Computed values

LDA predicts that the (10-10) surface of Pb5CdS6 (P-3m1, trigonal) (10.7 Å thick) has an E_vac − E_VBM of 5.13 eV.

LDA gives a neutral nickel monovacancy (V_Ni) in NiCuAl4 (P-3m1, trigonal) (24-atom cell, μ_i = μ_i(pure element)) (remark: doubtful: it includes the strain energy of another functional's geometry) a formation enthalpy of 1.72 eV.

mTASK predicts that the (001) surface of AuAlS2 (C2/c, monoclinic) (5.8 Å thick) has an E_vac − E_VBM of 6.11 eV.

HSE06 gives BaZrAs2O8 (C2/m) a volume of 16.3 Å³ per atom.

r²SCAN gives silicon incorporated on the arsenic sublattice (Si_As) in ordered InP0.5As0.25Sb0.25 (I-42m, tetragonal) (site fraction 1/4) a theoretical largest gap near E_F of 0.209 eV and a theoretical HOMO-LUMO gap of 0.000 eV.

r²SCAN gives Y8Bi2TeS5 (Immm) a density of electronic states g(E) within roughly 0.4 eV on either side of the Fermi level of 0.396 states/eV per atom and an enthalpy of mixing ΔH_mix from the Cmmm end members Y4BiTe3 and Y4BiS3 of 72.75 meV per atom.

r²SCAN gives BiSb7 (R3m, rhombohedral) a volume of 32.4 Å³ per atom.

PBEsol gives the (001) surface of HfAg (P4/nmm, tetragonal) (13.1 Å thick) a surface energy of 2.86 J m⁻².

r²SCAN predicts that the (11-20) surface of Na4AgI5 (R-3m, rhombohedral) (6.7 Å thick) has a surface energy of 0.24 J m⁻².

PBEsol gives a neutral In vacancy (site 2 of 2) in CuIn2Se3Cl (P1) (35-atom cell) a total spin moment per cell of 1 μ_B and a maximum local spin moment of 0.237 μ_B.

HSE12 gives a neutral titanium monovacancy (V_Ti) (site 2 of 2) in Ti2AlN (R3m, rhombohedral) (28-site supercell) a density of electronic states g(E) within roughly 0.4 eV on either side of the Fermi level of 0.291 states/eV per atom.

r²SCAN predicts that the (110) surface of Ag2In3 (C2/m, monoclinic) (9.0 Å thick) (remark: doubtful) has a density of electronic states g(E) within roughly 0.2 eV on either side of the Fermi level of 0.331 states/eV per atom.

PET-MAD-S 1.6 (machine-learned potential) predicts that scandium incorporated on the zirconium sublattice (Sc_Zr) in Hf3Zr2Ge3 (P6_3/mcm, hexagonal) (site fraction 1/8) has a substitution energy of 0.05 eV.

PBEsol gives the (010) surface of HfNbCoSi2 (C2/m, monoclinic) (7.6 Å thick) a density of electronic states g(E) within roughly 0.2 eV on either side of the Fermi level of 0.808 states/eV per atom.

HISS predicts that a 2D sheet of AlOCl has an electron affinity of 3.06 eV.

r²SCAN predicts that the (110) surface of NbV4Fe5 (P4/mmm, tetragonal) (7.9 Å thick) (remark: doubtful) has a density of electronic states g(E) within roughly 0.2 eV on either side of the Fermi level of 0.969 states/eV per atom, an electron spin polarization in an energy window around E_F of -15.04 % and a maximum local spin moment of 2.722 μ_B.

HSE06 gives indium incorporated on the cadmium sublattice (In_Cd) in Na6CdGe2 (C2/m, monoclinic) (site fraction 1/4) a density of electronic states g(E) within roughly 0.4 eV on either side of the Fermi level of 0.181 states/eV per atom.

r²SCAN predicts that the (110) surface of MnSn4Te5 (I4, tetragonal) (6.9 Å thick) (remark: not the ground state) has a maximum local spin moment of 4.528 μ_B.

HSE06 predicts that CsYIn2Cl6 (R3, rhombohedral) has a theoretical largest gap near E_F of 4.129 eV and a theoretical HOMO-LUMO gap of 4.129 eV.

LDA predicts that a 2D sheet of SnHgSe2 (R3m, rhombohedral) (N = 2 layers) (remark: doubtful) has an electron affinity of 4.58 eV.

r²SCAN gives Au4Ag (I4/m, tetragonal) a density of electronic states g(E) within roughly 0.4 eV on either side of the Fermi level of 0.259 states/eV per atom.

HSE06 predicts that a (110)-oriented slab of MnAu8Cu2 (around 8 Å in thickness, indices relative to the ordered structure's axes, outermost Au exchanged for Ag) (remark: doubtful) has an electron spin polarization in an energy window around E_F of 3.66 %.

LDA predicts that a 2D sheet of Sn2Te3 (Pnma, orthorhombic) (N = 2 layers) has a theoretical electronic band gap of 0.00 eV.

DD-r2SCANH gives Li2O (Pnma) a theoretical largest gap near E_F of 9.675 eV and a theoretical HOMO-LUMO gap of 9.675 eV. Measurements on Li2O (Fm-3m) find a band gap of 8.0 eV.